First-principles data

[DFT-r2SCAN] GeC7 (space group P-43m), +1% biaxial strain in the (001) plane: orientationally averaged effective hole mass (harmonic average) = 0.325 m0, elastic strain energy = 3.507 meV/atom, average in-plane normal stress (+ tensile, − compressive) = 7.743 GPa
[r²SCAN+SOC] rhombohedral ordered Sn0.2Si0.8 (space group R3m), under biaxial strain of +2.4% in the (0001) plane: elastic strain energy = 14.57 meV/atom, average in-plane normal stress (+ tensile, − compressive) = 4.086 GPa
[DFT (LDA)] hexagonal Sc2AlP3 (space group P-6m2), 10 GPa: near-Fermi-level density of states (DOS, window half-width ≈ 0.2 eV) = 0.200 states/eV per atom
[MACE-MPA-0 (machine-learned potential)] monoclinic Pt3Ni3GeSi2 (space group Pm): V/N = 13 Å3/atom
[SCAN] rhombohedral InGaNSb (space group R3m), under biaxial strain of +2.4% in the (10-10) plane (remark: doubtful): ⟨vF⟩ = 4.766 10⁵ m/s
[DFT (LDA)] TiVO4 (space group I-4m2), +4.5% shear strain between [110] and [001]: near-Fermi-level density of states (DOS, window half-width ≈ 0.2 eV) = 0.573 states/eV per atom, spin polarisation in the vicinity of the Fermi level = 86.29 %, maximum atom-resolved spin moment = 0.829 Bohr magnetons, elastic strain energy = 3.399 meV/atom, shear stress = 2.241 GPa
[MACE-MPA-0 (machine-learned potential)] Ba3HfNb2O9 (space group P4/mmm): VRH shear modulus G = 78.27 GPa, Hill-averaged Young's modulus = 201.2 GPa, Hill-averaged Poisson ratio = 0.286, longitudinal acoustic velocity (polycrystalline average) = 6.097 km/s, polycrystalline shear wave velocity = 3.340 km/s, Debye characteristic temperature from elastic data = 454.4 K
[DFT-PBE] tetragonal GaAl2PAs2 (space group I-4m2), under biaxial strain of +3% in the (001) plane (remark: doubtful): direction-averaged optical dielectric constant = 10.76, long-wavelength refractive index n∞ averaged over polarisation directions = 3.280
[HSEsol] tetragonal YSc2InN4 (space group I4/mmm), +2.25% shear, axes [110] and [001]: calculated Eg^dir = 1.669 eV
[DFT-PBE] rhombohedral Ti5Al2C3 (space group R-3m): V/N = 13 Å3/atom
[DFT-PBE] monoclinic HfZr2SnS8 (space group C2/m), in the unit cell of HfTi2SnS8: average nearest-neighbor distance = 2.543 Å, mean Zr-site bond distance (CN = 6) = 2.550 Å
[DFT-r2SCAN] K2TaBiO6 (space group Fm-3m): CBM effective mass = 0.27 m0
[DFT-r2SCAN] monoclinic ordered Sn0.25Si0.75O2 (space group C2/m), under biaxial strain of -3% in the (010) plane: V/N = 8 Å3/atom
[DFT-PBE] monoclinic Li2NiZrO4 (space group C2/m), under uniaxial strain of -2.4% in the [010] direction, other dimensions fixed: average nearest-neighbor distance = 2.051 Å, minimum distance from Ni to its nearest neighbors = 2.111 Å, longest Ni–neighbour distance in the first coordination sphere = 2.130 Å
[PBE+D3] rhombohedral ordered In0.5Ga0.5S (space group R3m): K0 = 32 GPa
[DFT-PBE] trigonal MnFe2 (space group P-3m1), under biaxial strain of -1.5% in the (0001) plane: magnetization M = 1.7 Bohr magnetons per atom
[DFT-PBEsol] TaS2 (tantalum disulphide), two-dimensional crystal, biaxial in-plane strain ε = +2.4%: calculated band gap = 0.0 eV
[PET-OMat-S (machine-learned potential)] trigonal YScInN3 (space group P3m1) (remark: without LO-TO splitting): highest optical phonon frequency at Γ = 574 cm-1
[PBE+U] hexagonal EuGeSi3O9 (space group P-6c2): unit-cell edge length a = 6.551 Å, c = 9.701 Å
[DFT-r2SCAN] beta-lithium aluminide (space group Fd-3m), under biaxial strain of -1% in the (111) plane (remark: without LO-TO splitting): highest optical phonon frequency at Γ = 377 cm-1
[PET-OMAD-S (machine-learned potential)] tetragonal WN (tungsten mononitride) (space group I4/mmm): V/N = 12 Å3/atom [experiment: WN (P-6m2): volume = 10.23 Å³/atom (diffraction)]
[DFT (LDA)] WMoO6 (space group P4/mmm), at 15 GPa (remark: doubtful): near-Fermi-level density of states (DOS, window half-width ≈ 0.2 eV) = 0.075 states/eV per atom
[DFT-r2SCAN] orthorhombic Pb3Ge5 (space group C222): near-Fermi-level density of states (DOS, window half-width ≈ 0.2 eV) = 0.459 states/eV per atom
[DFT-r2SCAN] SnGeSi2O8 (space group P2/m), +2.4% biaxial strain in the (001) plane, other dimensions held: calculated Eg^dir = 2.209 eV
[PBE+D3(BJ)] W4S7Te (space group P3m1): unit-cell edge length a = 3.193 Å, c = 24.67 Å, crystallographic density Dx = 8.288 g/cm³, average nearest-neighbor distance = 2.437 Å, minimum distance from W to its nearest neighbors = 2.399 Å, longest W–neighbour distance in the first coordination sphere = 2.705 Å
[revTPSS] Mg3Ag4In (space group R-3m), +1% biaxial strain in the (0001) plane, other dimensions held: calculated band gap = 0.0 eV
[MACE-MPA-0 (machine-learned potential)] tetragonal SrGdCuO4 (space group I4mm) (remark: without LO-TO splitting): highest optical phonon frequency at Γ = 620 cm-1
[HSE06@PBE] monoclinic ordered CsGeCl1.5Br1.5 (space group Cm), 1 GPa: calculated Eg^dir = 0.939 eV
[DFT-r2SCAN] MnZrO3 (space group R3c), -2% biaxial strain in the (0001) plane: calculated Eg^dir = 2.768 eV
[revPBE] CuRhO2 (space group I41/amd): V/N = 11 Å3/atom [experiment: CuRhO2 (R-3m): volume = 11.71 Å³/atom (diffraction)]
[CHGNet 0.3.0 (machine-learned potential)] hexagonal NbWIr6 (space group P-6m2), [0001] axis strained uniaxially by -1%: V/N = 15 Å3/atom
[rev-vdW-DF2] monoclinic TiMo3Se4Te4 (space group Pm), biaxially strained by +2.4% in the (001) plane, cell otherwise fixed: near-Fermi-level density of states (DOS, window half-width ≈ 0.4 eV) = 0.522 states/eV per atom, average in-plane normal stress (+ tensile, − compressive) = 3.470 GPa